Zr3GeO8 in I-42m by r²SCAN+rVV10 -> volume per atom 11 A^3/atom; vs lab value: volume = 10.91 Å³/atom (diffraction)
Ba4Nb2O9 in No. 150 by MPB, on r²SCAN with the gap of HSE06 -> shortest wavelength with anomalous dispersion in a waveguide 622 nm
Ba(SH)Br in P63mc by r²SCAN+rVV10 -> density 3.59 g/cm^3, decomposition energy (negative if stable) 51 meV/atom, energy of cohesion 3.90 eV/atom
Ti3Nb2Ge3 in No. 193 by anisotropic Eliashberg theory in r²SCAN -> anisotropic Eliashberg T_c (r2SCAN, with any spin-orbit correction) 0.6 K